Calculated properties

barium ruthenium oxide (Ba4Ru3O10) (space group #64) by r2SCAN+rVV10 -> modulus of elasticity in shear (isotropic) 51.7 GPa, orientation-averaged Young's modulus 135 GPa, effective isotropic Poisson ratio 0.303, second-order elastic constant C11 193 GPa, second-order elastic constant C12 79.2 GPa, second-order elastic constant C13 72.6 GPa
chalcopyrite copper aluminum sulfide by HSE06+D3 -> modulus of elasticity in shear (isotropic) 36.1 GPa, orientation-averaged Young's modulus 95.6 GPa, effective isotropic Poisson ratio 0.325, second-order elastic constant C11 119 GPa, second-order elastic constant C12 73.7 GPa, second-order elastic constant C13 77.7 GPa
chalcopyrite ZnSnP2 (space group I-42d) by vdW-DF-cx -> modulus of elasticity in shear (isotropic) 39.3 GPa, orientation-averaged Young's modulus 99.6 GPa, effective isotropic Poisson ratio 0.267, second-order elastic constant C11 105 GPa, second-order elastic constant C12 54.3 GPa, second-order elastic constant C13 53.9 GPa
ilmenite-type magnesium metasilicate by revPBE+D3 -> modulus of elasticity in shear (isotropic) 127 GPa, orientation-averaged Young's modulus 315 GPa, effective isotropic Poisson ratio 0.237, second-order elastic constant C11 435 GPa, second-order elastic constant C12 142 GPa, second-order elastic constant C13 78.2 GPa [measured: shear modulus = 130 GPa (Brillouin scattering), Poisson's ratio = 0.24 (akimotoite), C11 = 457 GPa (single crystal, Brillouin spectroscopy at room conditions), C12 = 168 GPa (ilmenite structure, 298 K), C13 = 70 GPa (ilmenite structure, 298 K); MgSiO3 (phase not stated): Young's modulus = 90 GPa (ceramic)]
NaBrO3 (space group P213) by rVV10 -> modulus of elasticity in shear (isotropic) 19.6 GPa, orientation-averaged Young's modulus 49.6 GPa, effective isotropic Poisson ratio 0.266, second-order elastic constant C11 66.5 GPa, second-order elastic constant C12 19.7 GPa, second-order elastic constant C13 19.7 GPa [measured: shear modulus = 16.69 GPa (cubic, single crystal, 300 K, Hill average of single-crystal constants, adiabatic, ultrasonic pulse), Poisson's ratio = 0.265 (cubic, single crystal, 298 K, Hill average of single-crystal constants, adiabatic, ultrasonic pulse), C11 = 55.7 GPa (single crystal, 298 K, ultrasonic), C12 = 16.28 GPa (single crystal)]
PbFCl-type barium fluoride chloride by vdW-DF-cx -> modulus of elasticity in shear (isotropic) 21.2 GPa, orientation-averaged Young's modulus 55.4 GPa, effective isotropic Poisson ratio 0.305, second-order elastic constant C11 76.8 GPa, second-order elastic constant C12 27.2 GPa, second-order elastic constant C13 37.3 GPa [measured: C11 = 71.9 GPa (sound velocities), C12 = 28.2 GPa (sound velocities), C13 = 31.9 GPa (sound velocities)]
WB4 (space group P63/mmc) by BLYP -> modulus of elasticity in shear (isotropic) 178 GPa, orientation-averaged Young's modulus 439 GPa, effective isotropic Poisson ratio 0.230, second-order elastic constant C11 506 GPa, second-order elastic constant C12 104 GPa, second-order elastic constant C13 97.2 GPa
skutterudite CoAs3 (space group Im-3) by DFT (LDA) -> modulus of elasticity in shear (isotropic) 96.3 GPa, orientation-averaged Young's modulus 234 GPa, effective isotropic Poisson ratio 0.217, second-order elastic constant C11 288 GPa, second-order elastic constant C12 62.8 GPa, second-order elastic constant C13 62.8 GPa
ErPdSb (space group F-43m) by DFT-r2SCAN -> modulus of elasticity in shear (isotropic) 49.7 GPa, effective isotropic Poisson ratio 0.288, second-order elastic constant C12 71.3 GPa, second-order elastic constant C13 71.3 GPa, second-order elastic constant C44 53.9 GPa, second-order elastic constant C66 53.9 GPa
hexagonal magnesium diboride by vdW-DF-cx -> modulus of elasticity in shear (isotropic) 120 GPa, orientation-averaged Young's modulus 283 GPa, effective isotropic Poisson ratio 0.178, second-order elastic constant C11 420 GPa, second-order elastic constant C12 55.2 GPa, second-order elastic constant C13 35.8 GPa [measured: shear modulus = 115.3 GPa (ceramic, resonant ultrasound spectroscopy), Young's modulus = 272.5 GPa (ceramic, resonant ultrasound spectroscopy), Poisson's ratio = 0.181 (ceramic, resonant ultrasound spectroscopy)]
rock-salt NaCl by AM05 -> modulus of elasticity in shear (isotropic) 13.9 GPa, orientation-averaged Young's modulus 34.7 GPa, effective isotropic Poisson ratio 0.243, second-order elastic constant C11 45.9 GPa, second-order elastic constant C12 10.8 GPa, second-order elastic constant C13 10.8 GPa [measured: shear modulus = 14.8 GPa, Young's modulus = 40 GPa (rock salt), Poisson's ratio = 0.255 (rock salt, 295 K, Hill average of measured single-crystal constants, ultrasonic pulse), C11 = 49 GPa (rock salt), C12 = 12.6 GPa (single crystal)]
L12 Rh3Nb by DFT (LDA) -> modulus of elasticity in shear (isotropic) 173 GPa, orientation-averaged Young's modulus 436 GPa, effective isotropic Poisson ratio 0.259, second-order elastic constant C11 474 GPa, second-order elastic constant C12 216 GPa, second-order elastic constant C13 216 GPa